PET-OMat-S (machine-learned potential) gives Rb2TlGaCl6 (rubidium thallium gallium chloride) (#123) (remark: without LO-TO splitting) a top zone-centre optical mode of 268 cm-1.

r2SCAN predicts that AsAu3Ba6Sb2 (#15) has a formation enthalpy of -1.12 eV atom⁻¹.

r2SCAN predicts that strontium nickelate (#186) has a cell volume per atom of 12.0 Å^3/atom.

BEEF-vdW gives Hf3TiTa4Si4 (hafnium titanium tantalum silicide) (#38) (-3% uniaxial deformation along [010]) a cell volume per atom of 17.2 Å^3/atom.

MVS gives LaInGa intermetallic (#194) a DOS within ~0.2 eV of EF of 0.434 states/eV per atom.

r2SCAN gives Hg2Zn5S7 (I-4m2) a calculated Eg (direct) of 1.139 eV.

SevenNet-0 (machine-learned potential) predicts that Al4CdIn3Ir4Rh4 (#215) has a cell volume per atom of 15.5 Å^3/atom.

PBEsol predicts that Mg4Rh2PtAu (R-3m) (+0.5% biaxial strain in the (0001) plane) has a DOS within ~0.2 eV of EF of 0.182 states/eV per atom, an elastic strain energy of 0.613 meV/atom and a ⟨σ∥⟩ (tension positive) of 1.346 GPa.

PET-OMat-S (machine-learned potential) gives Pd2CuIn intermetallic (#123) (ε_biax = +2% in the (110) plane) a cell volume per atom of 16.0 Å^3/atom.

HSE03 gives Zr3NbMg2C2 (zirconium niobium magnesium carbide) (#187) a DOS within ~0.4 eV of EF of 0.544 states/eV per atom.

PBEsol gives Mn2Fe3Pd2 (I4mm) (on the lattice of Mn2Fe3Ni2) an average nearest-neighbour interatomic distance of 2.370 Å and an average Pd-site bond length (12 nearest neighbors) of 2.569 Å.

vdW-DF3-opt1 predicts that Zr7W6O30 (zirconium tungsten oxide) (#143) (cell parameters taken from Ti7W6O30) has a DOS within ~0.4 eV of EF of 0.268 states/eV per atom.

PBEsol gives Ga2Se7Si2 (#12) a cell volume per atom of 24.9 Å^3/atom.

HSE06@PBE gives BaNaNbO6Sn (#216) a calculated energy band gap of 5.32 eV.

rev-vdW-DF2 gives AlGa3SeTe3 (#8) (ε_biax = +0.5% in the (001) plane) a cell volume per atom of 29.5 Å^3/atom.

PBEsol gives Bi2In4NP (#156) a DOS within ~0.2 eV of EF of 0.404 states/eV per atom.

rVV10 predicts that urea (CH4N2O) (P-421m) (at 4 GPa) (remark: without LO-TO splitting) has a top zone-centre optical mode of 3471 cm-1. In the lab, CH4N2O (P-421m) shows a highest zone-centre phonon of 3453 cm⁻¹ (film, FTIR transmission).

r2SCAN predicts that Hf2CrZn (P4/mmm) (on the lattice of Ti2CrZn) has a DOS within ~0.2 eV of EF of 0.852 states/eV per atom, a mean carrier speed at the Fermi energy of 3.577 10⁵ m/s, a Hill shear modulus of 70.03 GPa, a Young's modulus (Voigt–Reuss–Hill average) of 191.2 GPa, an elastic constant C11 of 342.0 GPa and an elastic constant C12 of 203.0 GPa.

LDA predicts that As3Ga2P2Sb3 (#8) (remark: doubtful: it includes the strain energy of another functional's geometry) has a formation enthalpy of 0.08 eV atom⁻¹.

LDA gives ZrNi2Cd3 intermetallic (#191) a DOS within ~0.2 eV of EF of 0.826 states/eV per atom.

LAK gives CNSc2Y6 (#123) a DOS within ~0.2 eV of EF of 1.321 states/eV per atom.

HSE06 gives CaLi intermetallic (#221) a cell volume per atom of 32.4 Å^3/atom.

LDA predicts that HfSSe5Sn2 (#156) has a hole effective mass (harmonic mean over directions) of 0.640 m0.

HSE06 gives Nb5Ni2 (I4/mmm) a DOS within ~0.2 eV of EF of 0.794 states/eV per atom.

rVV10 gives C10H6Tl2F4N4 (#12) a formation enthalpy of -0.13 eV atom⁻¹.

PBEsol predicts that Ag2CdS2Se2Si (#5) (ε_biax = -1.6% in the (001) plane) has a median optical transition energy of 4.619 eV, an elastic strain energy of 2.431 meV/atom and a ⟨σ∥⟩ (tension positive) of -0.980 GPa.

PBEsol gives Ru2CoPt4Cu intermetallic (#123) a lowest zone-center optical phonon frequency (negative if imaginary) of 83.52 cm-1.

HISS predicts that CeAu2Si2 (I4/mmm) has a magnetic moment per atom of 0.22 μB/atom.

PBEsol predicts that HfZr7 intermetallic (#71) (ε_biax = -1.2% in the (100) plane) has a cell volume per atom of 21.8 Å^3/atom.

r2SCAN gives Fe2Ni7 intermetallic (#162) a magnetic moment per atom of 0.36 μB/atom.

PET-MAD-S 1.6 (machine-learned potential) predicts that C3Ge4NbSi6 (#160) has a lowest zone-center optical phonon frequency (negative if imaginary) of 40.09 cm-1.

r2SCAN predicts that Ir3Ni2Cu (P3m1) has a cell volume per atom of 12.9 Å^3/atom.